How well do first-principles methods describe KNi3(PO4)(P2O7) (P21/c)?

Volume. Calculations give 11.23 Å³/atom with r2SCAN+U. Experiment gives 11.23 Å³/atom (296 K, diffraction).